Formula & Symmetry & System & experiment & Theory & Remark & Result \\
\hline
Hf2Rh intermetallic & No. 140 & - & - & BLYP & - & volume 20.3 Å³/atom \\
ordered CdS0.25Se0.75 & No. 8 & +3% [010] uniaxial strain & - & GGA-PBEsol & - & volume 27.3 Å³/atom \\
alpha-CsI3Sn & - & +1.6% uniaxial deformation along [001], cell otherwise fixed & - & r²SCAN & - & energy relative to the unstrained cell 1.532 meV/atom; uniaxial stress, positive in tension 0.610 GPa \\
Ge2COS & Cc & -1.5% biaxial strain in the (001) plane & - & MACE-MPA-0 (machine-learned potential) & - & energy relative to the unstrained cell 2.402 meV/atom; mean in-plane stress, positive in tension -1.480 GPa \\
BiSb3Se6 & No. 160 & - & - & PET-OMAD-S+D3(BJ) (machine-learned potential) & - & formation energy -0.28 eV/atom \\
Ga2Ge2Te5 & No. 164 & - & - & rev-vdW-DF2 & doubtful & lattice constant c 16.51 Å \\
Rb3Sr intermetallic & No. 221 & - & - & r²SCAN & - & volume 82.6 Å³/atom \\
LaY2GaO6 (lanthanum yttrium gallium oxide) & No. 156 & - & - & GGA-PBEsol & - & formation energy -3.00 eV/atom \\
ordered In2S1.5Te1.5 & No. 8 & - & - & PBE+D3(BJ) & - & lattice constant a 19.12 Å; lattice constant b 4.034 Å; lattice constant c 7.019 Å; density 5.803 g/cm³; mean distance to the nearest neighbour 2.616 Å; β of the conventional cell 97.28 ° \\
Co2RhNiP2 (cobalt rhodium nickel phosphide) & No. 189 & +2% uniaxial deformation along [0001], cell otherwise fixed & - & r²SCAN & - & theoretical band gap 0.00 eV \\
HfNbC2 & P4/mmm & +4.5% biaxial strain in the (001) plane & - & r²SCAN & without LO-TO splitting & highest zone-center phonon frequency 654 cm-1 \\
PtS2 (platinum sulfide) & No. 164 & biaxial ε∥ = +2%, (0001) plane & - & MACE-MPA-0+D3(BJ) (machine-learned potential) & - & energy relative to the unstrained cell 9.271 meV/atom; mean in-plane stress, positive in tension 4.121 GPa \\
CoCrFeO6Sc & No. 146 & under +2.25% shear between [1-100] and [0001] & - & HSE & - & net magnetic moment 0.80 μB/atom \\
ThP2 (thorium phosphide) & No. 129 & at the lattice parameters of ThAs2 & - & GGA-PBEsol & - & density of states within about 0.2 eV of the Fermi level 0.403 states/eV per atom \\
ZrTe2 (zirconium telluride) & No. 164 & biaxial ε∥ = +1.5%, (0001) plane & - & LDA (VWN) & - & density of states within about 0.2 eV of the Fermi level 0.328 states/eV per atom; mean Fermi velocity 4.948 10⁵ m/s \\
bilayer iridate Ir2O7Sr3 & No. 68 & -1% [100] uniaxial strain & - & r²SCAN & - & energy relative to the unstrained cell 0.556 meV/atom; uniaxial stress, positive in tension -1.272 GPa \\
BaMn6CoO12 (barium manganese cobalt oxide) & No. 148 & - & - & PBE+U & - & largest spin moment on one atom 3.970 μB \\
KBiO2 (potassium bismuth oxide) & No. 166 & - & - & MACE-MPA-0 (machine-learned potential) & - & elastic constant C44 26.96 GPa; Poisson's ratio (Hill average) 0.281; longitudinal speed of sound in a polycrystal 4.199 km/s; transverse speed of sound in a polycrystal 2.316 km/s; elastic Debye temperature 292.0 K \\
GeO6Si2 & No. 21 & biaxial ε∥ = +1.5%, (001) plane & - & HSE06@PBE & - & theoretical band gap 6.35 eV \\
Y3GeN3O2 & Fmm2 & - & - & GGA-PBEsol & - & hole mass (harmonic mean over directions) 0.940 m_e \\
Ge4Si7Sn & No. 8 & - & - & GFN1-xTB (tight binding) & - & lowest optical phonon at the zone centre (negative if imaginary) 39.58 cm⁻¹ \\
MoS2 (molybdenum sulfide) & - & freestanding sheet, εyy = +1.6%, other strain components zero, y in-plane and ⊥ shortest lattice vector & - & non-SCC DFTB+LJ (tight binding) & - & lowest optical phonon at the zone centre (negative if imaginary) 478.9 cm⁻¹ \\
Mg5ZnO6 (magnesium zinc oxide) & No. 65 & biaxial ε∥ = -0.5%, (001) plane & - & GGA-PBEsol & - & volume 9.3 Å³/atom \\
Ga2NP & P3m1 & on the lattice of Al2NP & - & AM05 & - & theoretical band gap 0.00 eV \\
Li3O4Sb & No. 139 & biaxial ε∥ = +2.4%, (001) plane & unstrained Li3O4Sb (P2/c): volume 9.49 Å³/atom (293 K, diffraction) & GGA-PBEsol & - & volume 9.4 Å³/atom \\
Ca2ZnMoO6 (calcium zinc molybdenum oxide) & No. 87 & - & - & LDA (VWN) & - & mean electron effective mass 2.03 m_e \\
MgCdGeSiO6 & R3 & +3% biaxial strain in the (0001) plane & - & mBJ & - & mean electron effective mass 0.38 m_e \\
Ti2NbGe6 (titanium niobium germanide) & No. 21 & (010) biaxial strain, ε∥ = -3%, ε⊥ = 0 & - & GGA-PBE & - & density of states within about 0.2 eV of the Fermi level 0.333 states/eV per atom; energy relative to the unstrained cell 33.34 meV/atom; mean in-plane stress, positive in tension -11.95 GPa \\
Hf2P2S & No. 164 & - & - & PET-OMAD-S+D3(BJ) (machine-learned potential) & doubtful: it relaxed to a cell whose proportions differ from the given one's by over 8% & lowest optical phonon at the zone centre (negative if imaginary) -40.45 cm⁻¹ \\
AuAg2AsS4 & P-42m & - & - & GGA-PBEsol & - & formation energy 0.01 eV/atom \\
LiSnH3 (lithium tin hydride) & No. 99 & - & - & GGA-PBE & doubtful: it relaxed to a cell whose proportions differ from the given one's by over 8% & mean electron effective mass 0.30 m_e \\
Ti3ZrSi4 & Pmmm & - & - & PET-OMAD-S (machine-learned potential) & without LO-TO splitting & highest zone-center phonon frequency 376 cm-1 \\